{"compound": "CoNiO2", "space_group": "P2/m", "system": "-3% biaxial strain in the (010) plane", "method": "GGA-PBE", "net spin moment [μB per atom]": 0.00}
{"compound": "MoSeTe", "system": "freestanding sheet, +1.2% biaxial strain in its plane", "method": "LDA", "remark": "doubtful", "CBM depth below vacuum [eV]": 4.53}
{"compound": "InGaAlP3", "space_group": "P3m1", "system": "+1.5% shear strain between [0001] and [11-20]", "method": "GFN1-xTB (tight binding)", "strain energy Es [meV per atom]": 0.468, "σ_shear [GPa]": 0.431}
{"compound": "α-GaN", "system": "+2.4% uniaxial strain along [1-100]", "method": "optB88-vdW", "theoretical VBM–CBM gap [eV]": 1.53, "expt.": "unstrained GaN (wurtzite, P63mc): band gap = 3.39 eV (298 K)"}
{"compound": "ZnSiN2", "space_group": "R3m, #160", "method": "PBE+D3", "remark": "doubtful: it includes the strain energy of another functional's geometry", "formation energy from the elements [eV/atom]": -0.58}
{"compound": "Cs6CuZnCl10", "space_group": "I-42m", "method": "PET-OMat-S (machine-learned potential)", "lowest optical phonon frequency at Γ (imaginary shown as negative) [cm^-1]": -56.32}
{"compound": "VMo3S6Se2", "space_group": "Pm", "method": "GFN1-xTB (tight binding)", "remark": "doubtful: it relaxed to a cell whose proportions differ from the given one's by over 8%", "lowest optical phonon frequency at Γ (imaginary shown as negative) [cm^-1]": 11.65}
{"compound": "vanadium tantalum carbide V4TaC5", "space_group": "I4/mmm, #139", "method": "MS2", "density of electronic states g(E) within roughly 0.2 eV on either side of the Fermi level [states/eV per atom]": 0.512}
{"compound": "lead zirconium hafnium oxide Pb2ZrHfO6", "space_group": "P4/mmm, #123", "method": "GGA-PBE", "remark": "doubtful", "effective mass of electrons [m_0]": 0.28}
{"compound": "vanadium chloride VCl3", "system": "freestanding sheet, +3% biaxial strain in its plane", "method": "PET-OMat-S (machine-learned potential)", "strain energy Es [meV per atom]": 8.331, "mean in-plane stress (σxx + σyy)/2 (negative in compression) [N/m]": 1.062}
{"compound": "cubic perovskite BaRuO3", "space_group": "Pm-3m", "system": "+2% uniaxial strain along [111], other dimensions held", "method": "revPBE", "remark": "doubtful", "density of electronic states g(E) within roughly 0.2 eV on either side of the Fermi level [states/eV per atom]": 0.472, "largest on-site spin moment [μ_B]": 1.278}
{"compound": "silver scandium oxide AgScO2", "space_group": "I4_1/amd, #141", "method": "vdW-DF", "lowest optical phonon frequency at Γ (imaginary shown as negative) [cm^-1]": -159.9}
{"compound": "tungsten chromium oxide WCrO6", "space_group": "P4/mmm, #123", "method": "GGA-PBE", "spin polarization near EF [%]": -37.98}
{"compound": "Mn4O3S3", "space_group": "R32, #155", "method": "PBE+D2", "net spin moment [μB per atom]": 0.00}
{"compound": "scandium indium aluminum oxide ScIn2AlO6", "space_group": "R3, #146", "method": "MACE-MPA-0+D3(BJ) (machine-learned potential)", "formation energy from the elements [eV/atom]": -2.61}
{"compound": "omeiite (OsAs2)", "space_group": "Pnnm", "method": "PET-MAD-S 1.6 (machine-learned potential)", "average volume per atom [Å3/atom]": 17.2, "expt.": "volume = 16.66 Å³/atom (298 K, diffraction)"}
{"compound": "SnTiS2Se2", "space_group": "P3m1", "method": "PBE+D3(BJ)", "density of electronic states g(E) within roughly 0.2 eV on either side of the Fermi level [states/eV per atom]": 0.529}
{"compound": "Cd3S2Se", "space_group": "P3m1, #156", "system": "-2% biaxial strain in the (0001) plane", "method": "Stillinger-Weber (force field)", "strain energy Es [meV per atom]": 8.602, "half-trace of the in-plane stress tensor (compression negative) [GPa]": -2.744}
{"compound": "alpha-quartz SiO2", "space_group": "P3_221, #154", "method": "GGA-PBEsol", "theoretical VBM–CBM gap [eV]": 5.74, "expt.": "band gap = 9.0 eV (quartz, approximate)"}
{"compound": "hafnium niobium nitride Hf2Nb3N5", "space_group": "R-3m, #166", "method": "GGA-PBE", "formation energy from the elements [eV/atom]": -1.25}
{"compound": "YPbPI2", "space_group": "P-6m2, #187", "method": "rVV10", "theoretical VBM–CBM gap [eV]": 0.55}
{"compound": "rutile TiO2", "system": "+1.2% biaxial strain in the (110) plane", "method": "HSEsol", "theoretical VBM–CBM gap [eV]": 3.18, "expt.": "unstrained TiO2 (rutile, P42/mnm): band gap = 3.0 eV (bulk)"}
{"compound": "B2 CoSi", "method": "GGA-PBEsol", "density of electronic states g(E) within roughly 0.2 eV on either side of the Fermi level [states/eV per atom]": 0.880, "⟨vF⟩ [10⁵ m/s]": 2.492, "spin polarization near EF [%]": -55.19, "largest on-site spin moment [μ_B]": 0.539}
{"compound": "AlBN2", "space_group": "P3m1", "method": "HSE06@PBE", "theoretical Eg^dir [eV]": 6.139}